DFT results

Lu2HfN3 (P-3m1, no. 164) / r2SCAN+SOC / near-Fermi-level density of states (DOS, window half-width ≈ 0.4 eV): 0.166 states/eV per atom
SrHgSi (P63/mmc, no. 194), uniaxial [0001] strain of +2.4%, laterally clamped / DFT (LDA) / E_strained − E_unstrained: 3.253 meV per atom / axial stress under uniaxial loading (tensile positive): 1.792 GPa
SrAgCuSi2 (F222, no. 22) / LDA (VWN) / near-Fermi-level density of states (DOS, window half-width ≈ 0.4 eV): 0.335 states/eV per atom
ZrSnO4 (I-4m2, no. 119) / HSE06+BSE / ground-state direct-exciton binding energy: 0.444 eV / lowest bright exciton energy: 4.766 eV / refractive index n at 589 nm with electron-hole interaction: 2.081
TaVSi (Imma, no. 74) / DFT-HSE06 / near-Fermi-level density of states (DOS, window half-width ≈ 0.2 eV): 0.393 states/eV per atom
In2Ga2AlAs5 (I-4m2) / rVV10 (remark: doubtful: the gap is so narrow that the bands may be crossed or inverted) / calculated band-gap energy: 0.12 eV
PbSi2CGe2 (Imm2, no. 44), at the lattice parameters of SnSi2CGe2 / DFT-HSE06 / near-Fermi-level density of states (DOS, window half-width ≈ 0.2 eV): 0.184 states/eV per atom
TaPt (Cmcm), +3% biaxial strain in the (010) plane, other dimensions held / EAM (force field) / lowest zone-centre optic mode frequency (negative when imaginary): -35.22 cm^-1
In2Ga2PAs3 (P3m1) / DFT-HSE06 / V/N: 25.0 Å3/atom
Ni2MgSb (Fm-3m, no. 225) / DFT-HSE06 (remark: without LO-TO splitting) / highest-frequency Γ mode without LO–TO splitting: 280 cm^-1
Al4P2AsSb (R3m), at 2 GPa / DFT-HSE06 / calculated minimum direct energy gap: 1.459 eV
ScIn3O4Cl2Br2 (Fmm2) / r2SCAN+D3(BJ) / maximum phonon frequency at Γ (simulation cell): 625.6 cm^-1 / enthalpy of mixing ΔH_mix from the Pmm2 end members Sc2O2ClBr and In2O2ClBr: 19.57 meV per atom
Hg2Zn3SeTe4 (R3m, no. 160) / DFT-r2SCAN / mass density: 6.546 g/cc / mean nearest-neighbour (NN) spacing: 2.653 Å / lattice parameter a: 4.394 Å / c lattice constant: 54.01 Å / ⟨d_NN⟩ (Hg site, 4-fold coordination): 2.740 Å
MnV3P2 (I4mm) / DFT-PBEsol / E_form: -0.70 eV/atom
LuAuGe (P63mc, no. 186), +2% [1-100] uniaxial strain / DFT-PBEsol / V/N: 19.6 Å3/atom; vs measured: unstrained LuAuGe (P63mc): volume = 19.68 Å³/atom (diffraction)
MgLuNO (P4/mmm, no. 123) / r2SCANh / calculated minimum direct energy gap: 2.059 eV
wurtzite GaN (P63mc, no. 186), shear strain of +4.5% between the [1-100] and [11-20] directions / HISS (remark: without LO-TO splitting) / highest-frequency Γ mode without LO–TO splitting: 745 cm^-1; vs measured: unstrained GaN (P63mc): highest zone-centre phonon = 692 cm⁻¹ (300 K, inelastic x-ray scattering)
Zr4LiCu (Cmmm, no. 65) / DFT-PBEsol / E_form: 0.00 eV/atom
Al4PAs2Sb (P-4m2, no. 115), at the lattice parameters of Ga4PAs2Sb / DFT-PBEsol (remark: without LO-TO splitting) / highest-frequency Γ mode without LO–TO splitting: 413 cm^-1
rock-salt TiC (Fm-3m, no. 225) / DFT-HSE06 / near-Fermi-level density of states (DOS, window half-width ≈ 0.4 eV): 0.088 states/eV per atom
FeCo2Pt6Ni3 (C2/m, no. 12) / EAM (force field) / Voigt–Reuss–Hill shear modulus: 58.81 GPa / E_VRH: 162.0 GPa / maximum phonon frequency at Γ (simulation cell): 244.1 cm^-1 / enthalpy of mixing ΔH_mix from the P4/mmm end members FePt2Ni and CoPt2Ni: -2.593 meV per atom / Hill-averaged Poisson ratio: 0.377 / longitudinal wave speed c_L in a polycrystal: 4.249 km s⁻¹
BaPtO3 (Cmcm) / DFT-r2SCAN / Voigt–Reuss–Hill shear modulus: 65.24 GPa / E_VRH: 171.5 GPa / Hill-averaged Poisson ratio: 0.314 / longitudinal wave speed c_L in a polycrystal: 5.123 km s⁻¹ / transverse acoustic velocity v_T in polycrystalline form: 2.667 km s⁻¹
Al2SSe2 (I41md, no. 109) / DFT-PBEsol / static ε_r: 7.2
AlSb (P63/mmc), +2% biaxial strain in the (0001) plane, other dimensions held / DFT-HSE06 / calculated band-gap energy: 0.00 eV; vs measured: unstrained AlSb (zincblende, F-43m): band gap = 1.58 eV (300 K)